First-principles data

Within vdW-DF-cx, the (001) surface of Nb4CrN5 (I4/mmm) (11.0 Å film) (remark: not the ground state; doubtful: it includes the strain energy of another functional's geometry) is found to have a γ_surf of 1.52 J/m2.
A sheet of In4Se3S (Cm) (1 layer) was studied in HSE06@PBE (remark: doubtful), where its IP equals 6.50 eV.
Within PBEsol, rhombohedral YGaO3 (yttrium gallium oxide) (R-3c, no. 167) is found to have a mass per unit volume of 6.278 g/cm3, an average nearest-neighbour interatomic distance of 2.013 Å, a unit cell dimension a of 5.430 Å, a lattice parameter c of 12.84 Å and a mean Ga–neighbor distance (6 nearest neighbors) of 1.966 Å.
the monoclinic LaNbO4 (0 1 0) surface (17.1 Å thick) was studied in PBEsol, where its γ_surf equals 1.00 J/m2.
Within mBJ, Cd substituting for Au (2-fold site) in Au2P3 (C2/m) (1 in 12) is found to have a calculated energy gap between occupied and unoccupied states of 0.000 eV.
A sheet of rhombohedral Sc2Te3 (scandium telluride) (R-3m, no. 166) (2L) was studied in HSE06, where its electron affinity χ equals 4.56 eV.
Within PBEsol, the (110) surface of HfZrN2 (P4/mmm) (6.9 Å film) is found to have a work function of 2.27 eV.
Within r²SCAN+D4, the (1 0 0) surface of tetragonal MgO (magnesium oxide) (P42/mnm, no. 136) (8.3 Å thick) is found to have an IP of 5.76 eV. Measurements on MgO (rock-salt, Fm-3m) find an ionisation energy of 6.7 eV ((100) face).
A neutral S vacancy (site 1 of 3) in trigonal TaMoS3Te (P3m1, no. 156) (pure-element reservoirs, 24-atom supercell) was studied in PBE+D3(BJ), where its defect formation enthalpy ΔHf equals 3.54 eV.
monoclinic Al4P3As (Cm, no. 8) was studied in PBEsol, where its lowest zone-center optical phonon frequency (negative if imaginary) equals 86.14 cm^-1 and its mean clamped-ion dielectric constant equals 8.628.
A Ti substitutional on Nb in C15 NbCr2 (Fd-3m, no. 227) (1 of 8 replaced) was studied in PBE, where its density of states N(E) averaged over approximately EF ± 0.4 eV equals 0.958 states/eV per atom.
Within BLYP, the (1 1 0) surface of tetragonal GaAlN2 (gallium aluminum nitride) (P4/mmm, no. 123) (10.3 Å thick) (remark: doubtful: it includes the strain energy of another functional's geometry) is found to have a γ_surf of 0.51 J/m2.
the monoclinic In2AlP2As (0 1 0) surface (Cm, no. 8) (10.3 Å thick) was studied in SevenNet-l3i5+D3(BJ) (machine-learned potential), where its γ_surf equals 0.84 J/m2.
Within PBE, a neutral S vacancy (next to 2 Hf and 1 Zr) in a sheet of Hf2ZrS3Se3 (27-atom supercell) is found to have a work function of 4.88 eV.
Within r²SCAN, a B substitutional on C in rhombohedral HfWCGe (R3m, no. 160) (1 of 7 replaced) is found to have a density of states N(E) averaged over approximately EF ± 0.4 eV of 0.327 states/eV per atom.
Within PBE, cubic MoNiSi (molybdenum nickel silicide) (F-43m, no. 216) is found to have a density of states N(E) averaged over approximately EF ± 0.4 eV of 0.988 states/eV per atom, a spin polarisation in the vicinity of the Fermi level of 19.09 % and a highest spin moment of any atom of 1.123 Bohr magnetons.
Within PBE, a (110) film of YScInN3 (yttrium scandium indium nitride) (thickness t ≈ 10 Å) is found to have an IP of 3.71 eV.
the orthorhombic CaTiO3 (1 0 0) surface (5.4 Å thick) was studied in PBEsol, where its calculated band gap equals 3.04 eV. When bulk CaTiO3 (Pnma) is measured, the band gap is 3.51 eV (powder, 295 K, UV-vis).
tetragonal Ta2Fe2BiSb (tantalum iron bismuth antimonide) (P-4m2, no. 115) was studied in r²SCAN, where its effective mass of electrons equals 0.38 m₀.
tetragonal Y2ScInN4 (yttrium scandium indium nitride) (I-4m2, no. 119) was studied in PBE (remark: without LO-TO splitting), where its highest-frequency Γ mode without LO–TO splitting equals 465 cm^-1.
cubic PdAl2O4 (palladium aluminum oxide) (Fd-3m, no. 227) was studied in PET-OMat-S (machine-learned potential), where its atomic volume equals 10.7 A^3/atom.
In substituting for Ge in GeSi2N4 (Cc) (1 in 4) was studied in SCAN (remark: doubtful: it includes the strain energy of another functional's geometry), where its ΔE_sub equals 2.62 eV.
Within SevenNet-l3i5 (machine-learned potential), monoclinic TaW3GeSi7 (Cm, no. 8) is found to have a ΔHf of -0.33 eV/atom.
A sheet of trigonal Cd2PCl (P3m1, no. 156) (layer number N = 1) was studied in PBEsol+D3, where its ΔHf equals -0.22 eV/atom.